First-principles data

alpha-CdSO4 (100) (No. 31), 6.5 Å film by PBEsol -> VBM depth below vacuum 7.7 eV
Ge2SSe (Pmc21), sheet, 4 layers by HSE06@PBE -> calculated bandgap 1.2 eV; vs measured: bulk Ge2SSe (alloy, Pnma): band gap = 1.28 eV (optical absorption)
Al3CuAg (No. 156) by PBEsol -> density of states N(E) averaged over approximately E_F ± 0.4 eV 0.308 states/eV per atom
TiZrHfN3 (010) (No. 44), 6.7 Å film by r2SCAN+SOC (remark: doubtful: it includes the strain energy of another functional's geometry) -> surface energy γ 1.5 J/m2
SnPtSe4 (P-3m1), neutral Sn-on-Se antisite (next to 3 Sn), 24-atom cell by r2SCAN+D3(BJ) -> avg. 1NN radial relaxation around the defect (+ outward, − inward) 0.003 Å, displacement d_max of the most displaced host atom 0.067 Å
Al2AsPO8 (No. 82), Hg substituting for Al (Hg_Al), 1 in 4 by LDA (remark: doubtful: it includes the strain energy of another functional's geometry) -> substitutional energy 9.2 eV
Zn4ScNaN4 (100) (No. 10), 17.3 Å film by r2SCAN+D3(BJ) -> surface energy γ 1.1 J/m2
MgCuAl2 (Cmcm), Li substituting for Mg, 1 in 12 by r2SCAN+D3(BJ)-ATM -> density of states N(E) averaged over approximately E_F ± 0.4 eV 0.251 states/eV per atom
AlGaSc2O6 (No. 146), neutral Al-site vacancy (V_Al), 40-atom cell by r2SCAN -> avg. 1NN radial relaxation around the defect (+ outward, − inward) 0.249 Å, displacement d_max of the most displaced host atom 0.349 Å
TaVC2 (No. 174) by revPBE -> ΔE_f -0.1 eV per atom
ε-MoO3, two-dimensional crystal, 1 layer by LDA -> calculated smallest valence-to-conduction band gap at the same k-point 2.115 eV; vs measured: MoO3 (orthorhombic alpha-MoO3, Pnma): smallest direct gap = 3.2 eV (nanostructure, diffuse reflectance spectroscopy)
cubic GeTe (Fm-3m), (100) surface, 17.9 Å film by MACE-MPA-0 (machine-learned potential) (remark: doubtful: the cells may differ in a second way, such as a distortion that only some of them made, so their differences needn't come from the stated change) -> surface energy γ 0.1 J/m2
PbSnSTe (11-20) (No. 160), 11.0 Å film by HSEsol -> VBM depth below vacuum 4.8 eV
MnV3Ta2 (No. 166), neutral vanadium-site vacancy (v_V), 24-atom cell by PBEsol (remark: doubtful: the result may have an error that comes from the set-up or the analysis) -> avg. 1NN radial relaxation around the defect (+ outward, − inward) -0.098 Å
Ga5P2As3 (010) (No. 8), 7.9 Å film by PBEsol -> VBM depth below vacuum 5.1 eV
tetragonal NbLaO4 (001), 8.6 Å film by PBEsol -> surface energy γ 0.7 J/m2